Computed values

tetragonal Ti2InGa (space group P4/mmm) by r²SCAN → DOS within ~0.2 eV of EF 0.639 states/eV per atom, mean carrier speed at the Fermi energy 3.712 10⁵ m/s, ħω_p (directional average) 4.076 eV, basal-plane Drude plasma energy ħω_p 4.725 eV, unscreened plasma frequency along c 2.277 eV, product of resistivity and electron mean free path, averaged over directions 13.26 10⁻¹⁶ Ω m²
rhombohedral vanadium disulfide (space group R3m), uniaxial strain ε = -2.4% along [1-100] by SCAN+rVV10 → DOS within ~0.2 eV of EF 0.200 states/eV per atom, mean carrier speed at the Fermi energy 1.554 10⁵ m/s, spin polarisation near the Fermi level -68.82 %, largest single-site spin moment (m_max) 0.985 μ_B
NbNi6Cd (space group P4/mmm) by r²SCAN → DOS within ~0.2 eV of EF 0.832 states/eV per atom
trigonal V2TiSiC4 (space group P3m1) by vdW-DF3-opt1 → DOS within ~0.2 eV of EF 0.526 states/eV per atom
cubic Pd3In (space group Pm-3m), uniaxial strain ε = +1.6% along [110] by rev-vdW-DF2 → DOS within ~0.2 eV of EF 0.825 states/eV per atom, mean carrier speed at the Fermi energy 3.494 10⁵ m/s, strain energy Es 1.169 meV atom⁻¹, uniaxial stress (+ tensile, − compressive) 1.512 GPa
tetragonal Mg3Au2Zn (space group P4/mmm) by r²SCAN → DOS within ~0.2 eV of EF 0.262 states/eV per atom, ħω_p (directional average) 7.858 eV, basal-plane Drude plasma energy ħω_p 8.140 eV, unscreened plasma frequency along c 7.261 eV, product of resistivity and electron mean free path, averaged over directions 10.22 10⁻¹⁶ Ω m², resistivity–mean free path product in the basal plane 9.733 10⁻¹⁶ Ω m²
rhombohedral Ga3Al2N4P (space group R3m) by LDA → DOS within ~0.2 eV of EF 0.066 states/eV per atom
monoclinic Cd2STe (space group Cm) by TASK → DOS within ~0.2 eV of EF 0.086 states/eV per atom
tetragonal Rh3In (space group I4/mmm), constrained to the Pd3In lattice by GGA-PBEsol → DOS within ~0.2 eV of EF 1.136 states/eV per atom, mean carrier speed at the Fermi energy 1.739 10⁵ m/s, ħω_p (directional average) 2.683 eV, basal-plane Drude plasma energy ħω_p 2.724 eV, unscreened plasma frequency along c 2.600 eV, product of resistivity and electron mean free path, averaged over directions 19.79 10⁻¹⁶ Ω m²
tetragonal SrNiSn3 (space group I4mm) by MS-B86bl → DOS within ~0.2 eV of EF 0.343 states/eV per atom
hexagonal IrRh3 (space group P-6m2) by LDA → DOS within ~0.2 eV of EF 1.478 states/eV per atom, mean carrier speed at the Fermi energy 4.066 10⁵ m/s
Ag2CuSn (space group Pmmm) by r²SCAN → DOS within ~0.2 eV of EF 0.287 states/eV per atom, mean carrier speed at the Fermi energy 11.69 10⁵ m/s, ħω_p (directional average) 8.241 eV, product of resistivity and electron mean free path, averaged over directions 8.967 10⁻¹⁶ Ω m²
monoclinic Ba2LaZrO6 (space group C2/m), uniaxial strain ε = -0.8% along [010] by TPSS → DOS within ~0.2 eV of EF 1.061 states/eV per atom
ZrNbMo4 (space group P-3m1) by optB86b-vdW → DOS within ~0.2 eV of EF 0.670 states/eV per atom
monoclinic TiMoSi2 (space group C2/m), constrained to the TiNbSi2 lattice by GGA-PBEsol → DOS within ~0.2 eV of EF 0.686 states/eV per atom, mean carrier speed at the Fermi energy 4.475 10⁵ m/s, ħω_p (directional average) 5.516 eV, product of resistivity and electron mean free path, averaged over directions 8.655 10⁻¹⁶ Ω m²
hexagonal barium disilicide (space group P63mc) by r2SCAN+D3(BJ) → DOS within ~0.2 eV of EF 0.157 states/eV per atom
hexagonal Sc4InAl (space group P-6m2), +3% shear, axes [0001] and [1-100] by GGA-PBEsol → DOS within ~0.2 eV of EF 1.366 states/eV per atom, strain energy Es 2.867 meV atom⁻¹, tangential stress 1.422 GPa
cubic ScAgZn2 (space group Fm-3m) by optB88-vdW → DOS within ~0.2 eV of EF 0.396 states/eV per atom, mean carrier speed at the Fermi energy 5.727 10⁵ m/s
rhombohedral copper chromium diselenide (space group R3m), pressurized to 10 GPa by r²SCAN → DOS within ~0.2 eV of EF 0.057 states/eV per atom, spin polarisation near the Fermi level 83.62 %, largest single-site spin moment (m_max) 2.939 μ_B
D019 WCo3 (space group P63/mmc), biaxially strained by +1.5% in the (10-10) plane by HSE06 → DOS within ~0.2 eV of EF 0.410 states/eV per atom, spin polarisation near the Fermi level 57.54 %, largest single-site spin moment (m_max) 1.499 μ_B
rock-salt TaC (space group Fm-3m) by r²SCAN → DOS within ~0.2 eV of EF 0.301 states/eV per atom, mean carrier speed at the Fermi energy 9.940 10⁵ m/s, ħω_p (directional average) 8.472 eV, product of resistivity and electron mean free path, averaged over directions 6.931 10⁻¹⁶ Ω m²; vs lab value: plasma energy 7.9 eV (fit to optical phase data)
cubic VW (space group Fd-3m) by MS-PBEl → DOS within ~0.2 eV of EF 0.916 states/eV per atom, mean carrier speed at the Fermi energy 5.068 10⁵ m/s
hexagonal ScPt2Al3 (space group P6/mmm), constrained to the YPt2Al3 lattice by GGA-PBEsol → DOS within ~0.2 eV of EF 0.456 states/eV per atom, ħω_p (directional average) 4.839 eV, basal-plane Drude plasma energy ħω_p 4.449 eV, unscreened plasma frequency along c 5.539 eV, product of resistivity and electron mean free path, averaged over directions 13.75 10⁻¹⁶ Ω m², resistivity–mean free path product in the basal plane 13.76 10⁻¹⁶ Ω m²
trigonal TiSTe (space group P3m1) by r²SCAN → DOS within ~0.2 eV of EF 0.452 states/eV per atom